Within r2SCAN meta-GGA, foordite (Nb$_{2}$SnO$_{6}$) is found to have a cell parameter a of 17.18 angstrom, a lattice constant b of 4.889 angstrom, a c of 5.586 angstrom, a mass per unit volume of 5.673 g cm⁻³, an average nearest-neighbor distance of 1.911 angstrom and a β (conventional cell) of 91.41 °. Experimentally, Nb2SnO6 (C2/c) has a = 17.12 Å (film, 20 nm, X-ray diffraction, on the paper's own axes). SrPbLa2CoTe2O12 [R3] was studied in r2SCAN+rVV10, where its net magnetization equals 0.2 μB/atom. Within MS0, ZrVMoGa$_{4}$ [I$\bar{4}$m2] is found to have a density of states within about 0.2 eV of the Fermi energy of 0.506 states/eV per atom. Within MACE-MPA-0 (machine-learned potential), Re$_{6}$CoNi [P$\bar{6}$m2] is found to have a shear modulus (VRH average) of 113.3 GPa, an E$_{VRH}$ of 304.9 GPa, a single-crystal elastic constant C11 of 502.2 GPa, a single-crystal elastic constant C12 of 278.4 GPa, a single-crystal elastic constant C13 of 214.1 GPa and a single-crystal elastic constant C33 of 536.3 GPa. C2Cl16Si6 [P-1] (at 3 GPa) was studied in r2SCAN+D3(BJ)-ATM, where its mean atomic volume equals 21 Å³ per atom. NiSn$_{2}$Bi [P2$_{1}$/m] was studied in DFT (PBEsol), where its calculated energy band gap equals 0.0 eV. Within PBEsol+D3(BJ), COTe [R3m] is found to have a single-crystal elastic constant C33 of 47.17 GPa, a single-crystal elastic constant C44 of 4.18 GPa and a Poisson's ratio (Voigt–Reuss–Hill average) of 0.230. W2CoAl3 [R-3m] (-3% biaxial strain in the (0001) plane) was studied in r2SCAN meta-GGA, where its cell parameter a equals 4.832 angstrom, its c equals 11.51 angstrom, its mass per unit volume equals 10.86 g cm⁻³, its average nearest-neighbor distance equals 2.502 angstrom, its shortest W nearest-neighbour distance equals 2.763 angstrom and its maximum first-shell bond length around tungsten equals 2.990 angstrom. alpha-NiMoO4 [C2/m] (+2.4% biaxial strain in the (100) plane) was studied in HSE06 hybrid DFT, where its calculated energy band gap equals 4.2 eV. Measurements on unstrained NiMoO4 (C2/m) find a band gap of 2.2 eV. 4H-SiC (initial structure: P63mc, variant 1) was studied in Tersoff (force field), where its mean atomic volume equals 10 Å³ per atom. Measurements on SiC (24-layer polytype, R3m) find a volume of 10.37 Å³/atom (diffraction). Within PET-OMat-S (machine-learned potential), CaFeC [P4/nmm] is found to have a lowest zone-centre optic mode frequency (negative when imaginary) of 117.0 cm-1. Within HSE06 hybrid DFT, tetragonal scheelite BiVO4 [I41/a] (+0.8% biaxial strain in the (001) plane) is found to have a mean atomic volume of 13 Å³ per atom. Experimentally, unstrained BiVO4 (Pbcn) has a volume of 13.46 Å³/atom (diffraction). CaMgTi$_{2}$O$_{6}$ [Pmn2$_{1}$] was studied in mBJ, where its calculated E$_{g}$ (direct) equals 3.549 eV. MgMn$_{2}$GeO$_{6}$ [R3] was studied in r2SCAN meta-GGA, where its mean atomic volume equals 10 Å³ per atom. BaAgNaSe$_{2}$ [Cmme] was studied in DFT (PBEsol) (remark: doubtful), where its hole effective mass (harmonic mean over directions) equals 0.602 mₑ. Within r2SCAN+D3(BJ), Kr [Im$\bar{3}$m] is found to have a calculated energy band gap of 8.1 eV. Measurements on Kr (solid, Fm-3m) find a band gap of 11.7 eV. Within MS-B86bl, Hf$_{2}$TaTiCr$_{8}$ [P$\bar{4}$m2] is found to have a mean atomic volume of 14 Å³ per atom. Within rMS-RPBEl, Au$_{2}$TiF$_{6}$ [P$\bar{3}$1m] is found to have a calculated energy band gap of 0.7 eV. Cr$_{3}$Sn [Pm$\bar{3}$n] was studied in DFT (PBEsol), where its lowest zone-centre optic mode frequency (negative when imaginary) equals 93.15 cm-1. NiZr4N5 [I4/m] was studied in optB88-vdW, where its net magnetization equals 0.1 μB/atom. Within DFT (PBEsol), W$_{3}$MoO$_{12}$ [Pmmm] ((010) in-plane biaxial strain of -1.6%) is found to have a calculated E$_{g}$ (direct) of 0.325 eV. TaVAl$_{6}$ [Cmmm] ((010) in-plane biaxial strain of +2%) was studied in PET-OMat-S (machine-learned potential), where its mean atomic volume equals 16 Å³ per atom. vacancy-ordered double perovskite Rb$_{2}$SeBr$_{6}$ was studied in HSE06 hybrid DFT, where its cell parameter a equals 10.76 angstrom, its mass per unit volume equals 3.893 g cm⁻³, its average nearest-neighbor distance equals 2.840 angstrom, its shortest Rb nearest-neighbour distance equals 3.805 angstrom and its maximum first-shell bond length around rubidium equals 3.805 angstrom. Within WC, orthorhombic perovskite BaTiO$_{3}$ is found to have a hole effective mass (harmonic mean over directions) of 1.380 mₑ. Ga8Se5S3 [P3m1] (+2% biaxial strain in the (0001) plane) was studied in PBEsol+D3(BJ), where its calculated energy band gap equals 0.6 eV. HfPt$_{2}$Se$_{3}$Te$_{3}$ [P31m] was studied in DFT-LDA, where its calculated E$_{g}$ (direct) equals 0.469 eV. Within HSE06+D3(BJ), CH3N3O2Se [P-1] (at 8 GPa) is found to have a calculated E$_{g}$ (direct) of 4.973 eV. Within DFT-LDA, BiS [P$\bar{3}$m1] is found to have a formation energy of -0.3 eV atom⁻¹. Within N12, Hg2Zn5S7 [I-4m2] is found to have a calculated energy band gap of 1.0 eV. FeCo$_{3}$Pt [P2$_{1}$/m] ((001) in-plane biaxial strain of -0.75%) was studied in HSE06 hybrid DFT, where its calculated energy band gap equals 0.0 eV. RuNiAu$_{5}$Al [Pmm2] (constrained to the RuNiCu$_{5}$Al lattice) was studied in DFT (PBEsol), where its reflectance at 589 nm equals 60.40 %, its n(589 nm) equals 2.784, its imaginary part of the refractive index at 589 nm equals 3.715, its n(193 nm) equals 1.795 and its imaginary part of the refractive index at 193 nm equals 1.611. Within r2SCAN meta-GGA, Mg$_{2}$Si [Fm$\bar{3}$m] (remark: without LO-TO splitting) is found to have a highest phonon wavenumber at q = 0 (without LO–TO splitting) of 286 cm-1. In experiments on Mg2Si (Fm-3m), the highest zone-centre phonon is 267 cm⁻¹ (at 300 K).